First-principles data

LDA predicts that RaTiO₃ in Pm-3m, cubic (in the unit cell of RaHfO₃) has a theoretical smallest direct gap of 1.520 eV.

LAK predicts that Sr2Ag2AsPO8 in Amm2 (-2% uniaxial strain along [010]) has a theoretical smallest direct gap of 3.051 eV.

BEEF-vdW gives ordered Sn₀.₅Si₀.₅S₀.₅Se₁.₅ in P3m1, trigonal (in the unit cell of SnGeSSe₃) a theoretical smallest direct gap of 1.113 eV.

PBEsol predicts that ScPOTeSe₂ in P1, triclinic has a theoretical smallest direct gap of 1.131 eV.

TASK predicts that SrPbF6 in R-3m has a theoretical smallest direct gap of 4.618 eV.

HSE06 gives Sc2AlN3 in Pmmn a theoretical smallest direct gap of 1.526 eV and a hole mass (harmonic mean over directions) of 0.389 m_e.

GLLB-SC gives ordered MgS₀.₅Te₀.₅ in P3m1, trigonal (-3% [0001] uniaxial strain) a theoretical smallest direct gap of 3.628 eV.

DD-r2SCANH predicts that kesterite-type Cu₂ZnGeS₄ has a theoretical smallest direct gap of 1.868 eV. In the lab, it shows a band gap of 2.11 eV (10 K, optical transmission).

HSE06 gives ordered In₁.₅Ga₀.₅S₁.₅Se₁.₅ in R3, rhombohedral a theoretical smallest direct gap of 0.423 eV.

vdW-DF3-opt1 gives Rb₂CaMgSb₂ in P-4m2, tetragonal a theoretical smallest direct gap of 1.157 eV.

r2SCAN predicts that YCuOSe in P4/nmm, tetragonal (under 10 GPa) has a theoretical smallest direct gap of 2.221 eV. Experiment gives YCuOSe (P4/nmm) at ambient pressure an optical gap of 2.58 eV (polycrystal, bulk sample).

rSCAN predicts that SbVO₄ in I4₁/amd, tetragonal has a theoretical smallest direct gap of 1.639 eV.

HSE06 predicts that Pb₃CdTe₄ in Pmmm, orthorhombic (+2% equibiaxial strain in (001), other strain components zero) has a theoretical smallest direct gap of 1.160 eV, an energy relative to the unstrained cell of 7.945 meV/atom and a mean in-plane stress, positive in tension of 1.849 GPa.

PBE0 gives Au2CdSiTe4 in I-42m a theoretical smallest direct gap of 0.982 eV.

HSE06 predicts that ordered LiCl₀.₅I₀.₅ in I-42d, tetragonal has a theoretical smallest direct gap of 5.507 eV.

rVV10 predicts that tetragonal H₄NI has a theoretical smallest direct gap of 3.362 eV.

sX-LDA gives xenotime-type LuPO₄ a theoretical smallest direct gap of 7.747 eV. Experiment gives LuPO4 (I41/amd) an optical gap of 8.6 eV (host exciton creation energy).

HSE06 gives FeSi-type RuGe (+0.5% [110] uniaxial strain) a theoretical smallest direct gap of 0.719 eV. Measurements on unstrained RuGe (B20 cubic, P213) find a band gap of 0.15 eV (ceramic, electrical resistivity).

HSE06+D3(BJ) predicts that TiSn₂Se₆ in C2/m, monoclinic has a theoretical smallest direct gap of 0.924 eV.

HSE06 gives AlNbO4 in Cmmm (+2% biaxial strain in the (100) plane) a theoretical smallest direct gap of 3.165 eV, an energy relative to the unstrained cell of 14.33 meV/atom and a mean in-plane stress, positive in tension of 11.25 GPa.

PBEsol gives Ga₂SSe₂ in Imm2, orthorhombic a theoretical smallest direct gap of 1.310 eV.

TASK gives CdInPSe in R3m, rhombohedral a theoretical smallest direct gap of 1.696 eV.

TM gives Li₃NbO₄ in I4/mmm, tetragonal (biaxially strained by -1.5% in the (110) plane) a theoretical smallest direct gap of 1.262 eV.

HSE06 gives BaMg₂P₂O₈ in P-3, trigonal (in the unit cell of SrMg₂P₂O₈) a theoretical smallest direct gap of 6.820 eV.